DFT results

Compound & Symmetry & Case & Theory & Remark & Result & experiment \\
\hline
PtS$_{2}$(001) surface & Pa$\bar{3}$ & 8.7 Å thick & r2SCAN & doubtful: the cells may differ in a second way, such as a distortion that only some of them made, so their differences needn't come from the stated change & electron affinity (EA) 5.00 eV & - \\
Si$_{4}$GeC$_{3}$ & P$\bar{4}$3m & - & PBEsol & - & V/N 12.7 Å³ per atom & - \\
In$_{2}$TeSe & R3m & - & PBE+D3(BJ) & - & a-axis lattice constant 4.176 angstrom; unit cell dimension c 25.35 angstrom; density 5.676 g/cm³; avg. NN distance r$_{NN}$ 2.748 angstrom; average layer spacing d$_{avg}$ 8.450 angstrom & - \\
BaCaGa$_{4}$P$_{4}$(11$\bar{2}$0) surface & P$\bar{3}$m1 & 7.9 Å thick & revPBE & - & electron affinity (EA) 2.69 eV & - \\
WMoO$_{6}$ & Pm & - & rVV10 & - & theoretical smallest direct gap 2.379 eV & - \\
MnP-type NiSi & - & - & PBEsol & - & a-axis lattice constant 5.080 angstrom; b-axis length 3.378 angstrom; unit cell dimension c 5.504 angstrom; density 6.103 g/cm³; avg. NN distance r$_{NN}$ 2.264 angstrom; minimum nearest-neighbour distance 2.264 angstrom & a = 5.178, b = 3.331 Å (orthorhombic Pnma, Pnma setting, powder XRD, on the paper's own axes), density 5.99 g/cm³ \\
SrPbCl$_{4}$(11$\bar{2}$0) surface & R$\bar{3}$m & 5.0 Å thick & PBE0@PBE & - & theoretical energy band gap 6.02 eV & - \\
HfZrC & Pmn2$_{1}$ & - & r²SCAN+SOC & - & density of states N(E) averaged over approximately E$_{F}$ ± 0.4 eV 0.572 states/eV per atom & - \\
WS$_{2}$ & - & point defect V$_{\mathrm{S}}^{×}$ in a sheet, simulation box of 36 atoms & PBEsol & - & thickness between the outermost atoms 3.253 angstrom; average outward movement of the atoms coordinating the defect site -0.022 angstrom; displacement d$_{max}$ of the most displaced host atom 0.092 angstrom & - \\
In$_{3}$P$_{2}$As & I$\bar{4}$m2 & point defect V$_{\mathrm{As}}^{×}$, 30-atom supercell, referenced to the pure elements & r2SCAN & doubtful: it includes the strain energy of another functional's geometry & energy of formation 3.15 eV & - \\
Ti$_{2}$Pt$_{2}$GeSi(11$\bar{2}$0) surface & R3m & 4.2 Å thick & r2SCAN & - & electron affinity (EA) 4.13 eV & - \\
Cs$_{2}$AgBiF$_{6}$ & Fm$\bar{3}$m & point defect Zn$_{\mathrm{Ag}}$, 1/4 substitution & PBEsol & - & theoretical largest gap near E$_{F}$ 1.530 eV; theoretical E$_{LUMO}$ − E$_{HOMO}$ 0.000 eV & - \\